| formula | space group | method | volume [Å³/atom] | experiment |
|---|---|---|---|---|
| Nb₈W | #139 | r2SCAN | 18 | - |
| Rb₆AlSb₃ | #11 | r2SCAN+rVV10 | 40 | volume 40.44 Å³/atom (diffraction) |
| FeSe2 | Cmce | r2SCAN+rVV10 | 20 | FeSe2 (Pnnm): volume 16.61 Å³/atom (diffraction) |
| Rb3Cu2ZnF9 | P-3m1 | r2SCAN | 14 | - |
| Pd₂InSb | #14 | r2SCAN | 20 | - |
| Ba₅Cu₂ | #15 | r2SCAN | 45 | - |
| Cs₂BaSn₂Se₄ | #12 | r2SCAN+rVV10 | 36 | - |
| Sc₄GeTeSe₂ | #10 | r2SCAN | 22 | - |
| Ag₅ZnGa₈ | #82 | r2SCAN | 18 | - |
| Ca2Ir3ZnSi4 | P-4m2 | r2SCAN | 17 | - |
| Sr₂PtAl | #38 | r2SCAN | 30 | - |
| Ba2SmRuO6 | Fm-3m | r2SCAN | 15 | - |
| Na₂Ag₂NiCl₆ | #12 | r2SCAN+U+rVV10 | 21 | - |
| BaMgRuGa₂ | #123 | r2SCAN | 24 | - |
| Cu₅Au | #8 | r2SCAN | 13 | - |
| Sc3Zr2Sb3 | P63/mcm | r2SCAN | 23 | - |